Calculated properties

With G₀W₀@r²SCAN, before the exciton, we obtain for tetragonal GaLiS2 (#122) a computed G₀W₀ quasiparticle gap (excitonic effects neglected) of 4.88 eV.
With r²SCAN, we obtain for orthorhombic CdLi2Si (#51) a ρ of 4.00 g/cm3, an E_coh of 2.41 eV atom⁻¹ and a DOS at EF of 0.15 per eV per atom.
Calculations on rhombohedral Ni3Ca2O8 (#166) with r²SCAN+rVV10 yield a ρ of 4.44 g/cm3 and an E_coh of 4.94 eV atom⁻¹.
Calculations on GdAgSb2 (P4/nmm) with r²SCAN yield a computed electronic band gap of 0.00 eV.
With DD-r²SCANH, we obtain for monoclinic K2P4O11 (#5) a minimum direct energy gap less the fundamental gap with the dielectric-dependent hybrid DD-r²SCANH of 0.02 eV.
Calculations on rhombohedral Sc2MgSiO6 (#146) with r²SCAN yield a ρ of 3.97 g/cm3, a decomposition energy (negative if stable) of 127 meV/atom and an E_coh of 6.49 eV atom⁻¹.
With HSE, we obtain for rhombohedral ordered In0.5Al0.5BO3 (#148) a computed electronic band gap of 6.00 eV.
Calculations on fergusonite NbLuO4 (#15) with r²SCAN+rVV10 yield an atomic volume of 11.7 Å³/atom.
With r²SCAN+U, we obtain for Sr2FeO2(CO3) (Amm2) a formation enthalpy of -2.36 eV atom⁻¹.
With r²SCAN, we obtain for rhombohedral MoGaSr2O6 (#148) a computed electronic band gap of 0.00 eV.
With r²SCAN+U+rVV10, we obtain for triclinic Fe2OBr4 (#2) a ρ of 3.73 g/cm3 and a decomposition energy (negative if stable) of 105 meV/atom.
Calculations on monoclinic Re2SbO6 (#15) with GGA-PBE yield a formation enthalpy of -1.47 eV atom⁻¹.
With PBEsol+DMFT at 600 K with a fixed double counting, paramagnetic, we obtain for MnNiBe2 (Fm-3m) (double counting: fixed, kelvin: 600) a paramagnetic DMFT band gap of 0.0 eV, a DMFT mass renormalization of 4.6, a Sommerfeld constant per formula unit calculated within DMFT of 85.7 mJ/(mol K²), a largest dynamically screened local magnetic moment along a single axis in the paramagnetic phase (DMFT) of 2.4 μ_B and a maximum instantaneous local moment along a single axis (DMFT) of 2.77 μ_B.
Calculations on monoclinic Cr2CuKSe4 (#5) with r²SCAN (remark: the magnetic order is undecided) yield a net magnetic moment μ of 0.75 μB/atom.
With HSE, we obtain for trigonal AlRbGe2O6 (#162) a computed smallest direct gap of 6.40 eV.
With r²SCAN+rVV10, we obtain for Cs2Ge2O3 (I213) a formation enthalpy of -1.62 eV atom⁻¹.
With r²SCAN, we obtain for Zr6CuIn2 (P-62m) an atomic volume of 21.9 Å³/atom.
Calculations on rhombohedral Y4Ba3O9 (#155) with r²SCAN yield a formation enthalpy of -3.46 eV atom⁻¹.
Calculations on Mn6Pd6Ge5 (P-62m) with GGA-PBE yield a formation enthalpy of -0.24 eV atom⁻¹.
With GGA-PBE, we obtain for monoclinic Ni11P2 (#12) a ρ of 8.23 g/cm3, a decomposition energy (negative if stable) of 33 meV/atom, an E_coh of 4.80 eV atom⁻¹ and a DOS at EF of 0.93 per eV per atom.
Calculations on monoclinic Ba3Sb2B2Se8 (#12) with r²SCAN+rVV10 yield a ρ of 4.80 g/cm3, a decomposition energy (negative if stable) of 83 meV/atom and an E_coh of 4.17 eV atom⁻¹.
Calculations on full-Heusler AlNbFe2 (#225) with r²SCAN yield an atomic volume of 12.7 Å³/atom.
Calculations on triclinic AgSe2Br6 (#2) with r²SCAN+rVV10 yield a computed smallest direct gap of 0.31 eV.
Calculations on cubic Co2ScP (#225) with r²SCAN+rVV10 yield an atomic volume of 12.1 Å³/atom.
With r²SCAN, we obtain for monoclinic ordered Cs0.5Rb0.5Si (#15) an atomic volume of 37.5 Å³/atom.
Calculations on monoclinic In2Te3 (#9) with r²SCAN+rVV10 yield a formation enthalpy of -0.41 eV atom⁻¹. Experiment gives In2Te3 (ZnS type, F-43m) a formation enthalpy of -199 kJ/mol (298 K).
Calculations on monoclinic ZrCa2Si4O12 (#11) with G0W0 with the Bethe-Salpeter equation (from r²SCAN) (remark: estimated for the indirect exciton, with the direct one at 6.78 eV) yield a computed G0W0+BSE optical gap of 6.59 eV.
Calculations on orthorhombic BeLi2O2 (#45) (compare: structure) with DFT-LDA yield a V0 (LDA) of 7.33 Å³/atom and an E_form calculated within the LDA of -2.460 eV atom⁻¹.
With GGA-PBE, we obtain for CeCo2B6 (Immm) a formation enthalpy of -0.51 eV atom⁻¹.
With r²SCAN, we obtain for L12 Pt3Fe (#221) a formation enthalpy of -0.30 eV atom⁻¹. Measurements on it find a formation enthalpy of -82.6 kJ/mol (give or take 0.024).
With r²SCAN, we obtain for monoclinic MoNbLaKO6 (#4) a ρ of 5.95 g/cm3, a decomposition energy (negative if stable) of 63 meV/atom, an E_coh of 6.18 eV atom⁻¹ and a DOS at EF of 0.13 per eV per atom.
With r²SCAN+U, we obtain for monoclinic MnO2H (#4) a ρ of 4.36 g/cm3 and a decomposition energy (negative if stable) of 21 meV/atom. As measured, MnO2H (manganite (γ), P21/c) has a density of 4.3 g/cm³.